We ran r2SCAN+D3(BJ) on a two-dimensional (2D) nanosheet of ZrTaS2Se2 in Pm (1-layer) and found that its energy of formation is -1.3 eV per atom. When a (100)-oriented surface of rutile CrO2 (d_slab = 6.7 Å) is calculated with DFT-PBE, the mean distance to the nearest neighbour is 1.839 Å, the distance between the film's outermost nuclei is 6.234 Å and the shortest distance between two atoms is 1.796 Å. We ran DFT-r2SCAN on an As_O center (site 1 of 3) in Ba3Zr2O7 in I4/mmm (1 of 14 replaced) (remark: doubtful) and found that its net spin moment of the cell is 1 μB. We ran PET-OMat-S+D3(BJ) (machine-learned potential) on ordered Sn0.5Si0.5C in P-4m2 and found that its highest zone-centre vibration of the computed cell is 723.7 cm⁻¹ and its energy of mixing from SiC and SnC in the F-43m structure is 106.9 meV/atom. When a (001)-oriented surface of bcc Fe (d_slab = 11.2 Å) is calculated with DFT-PBE, the work function is 4.0 eV. Experiment gives the (001) surface of Fe (Im-3m) a work function of 4.67 eV ((001) face). We ran DFT (LDA) on the (100) surface of CdHgZnTe3 in Imm2 (4.5 Å film) (remark: doubtful: it includes the strain energy of another functional's geometry) and found that its surface energy is 0.3 J/m². When a sheet of WMoSSe3 in Pmn21 (3 layers) is calculated with DFT (LDA) (remark: doubtful), the electron affinity is 4.0 eV. When BN in P-6m2 is calculated with DFT (LDA), the energy of formation is -1.5 eV per atom. In experiments on BN (hexagonal, P63/mmc), the formation enthalpy is -254.4 kJ/mol (298 K).